Simulation summary

crystal & space group & system & method & remark & result & experiment \\
\hline
Y₂C electride & - & - & optB86b-vdW & - & calculated band gap Eg 0.0 eV & band gap = 0 eV (metallic, no gap) \\
rock-salt NaF & - & - & B3LYP & - & static dielectric constant ε0 5 & static permittivity = 5.1 (NaCl structure, single crystal, 298 K) \\
titanite-type CaSi₂O₅ & C2/c, #15 & - & BEEF-vdW & - & cell length a 6.437 Å; unit-cell parameter b 8.477 Å; cell parameter along the c axis 6.621 Å; β 113.44 deg & a = 6.342 Å (single crystal, single-crystal X-ray diffraction at room pressure, on the paper's own axes) \\
chalcopyrite ZnGeAs₂ & I4̄2d, #122 & - & optB86b-vdW & - & elastic constant C33 97.1 GPa; elastic constant C44 49.9 GPa; elastic constant C66 49.0 GPa & - \\
spinel Cr₂CoO₄ & - & - & PBE & - & optical dielectric constant 10.9 & - \\
MoCeO₄Cl & Pc, #7 & - & PBE0 & - & calculated band gap Eg 3.8 eV & - \\
SnAg₂BaS₄ & I222, #23 & - & HSE06 & - & calculated direct band gap 2.10 eV & - \\
α-FeP₄ & P2₁/c, #14 & on the r2SCAN structure & G₀W₀@PBE & - & calculated band gap Eg 1.1 eV & band gap = 0.32 eV (monoclinic, 300 K, thermal gap, twice the resistivity activation energy, resistivity vs temperature) \\
L21 TiCo₂Si & - & - & PBE+D3 & - & μ_spin(Co) 1.00 μ_B; μ_spin(Ti) 0.02 μ_B & - \\
FeNbSb half-Heusler & - & - & revTPSS & - & net magnetization 0.0 μB per atom & - \\
B2 RhY & Pm3̄m, #221 & - & BEEF-vdW & - & net magnetization 0.0 μB per atom & - \\
orthorhombic PdS₂ & Pbca, #61 & - & r2SCAN & - & volume per atom 20 Å³ per atom & volume = 18.99 Å³/atom (diffraction) \\
Heusler GaMnRu₂ & - & - & r²SCAN+D4 & in its own antiferromagnetic order & net magnetization 0.0 μB per atom & - \\
CuLaOSe & P4/nmm, #129 & on the r2SCAN structure & CAM-B3LYP & - & calculated band gap Eg 5.5 eV & band gap = 2.8 eV (powder, diffuse reflectance absorption edge) \\
half-Heusler LuPtBi & F-43m & - & PBE0 & - & volume per atom 24 Å³ per atom & - \\
orthorhombic GaNdO₃ & - & - & HSE06 & 4f levels left out & calculated direct band gap 5.68 eV & smallest direct gap = 6.29 eV (generalized ellipsometry) \\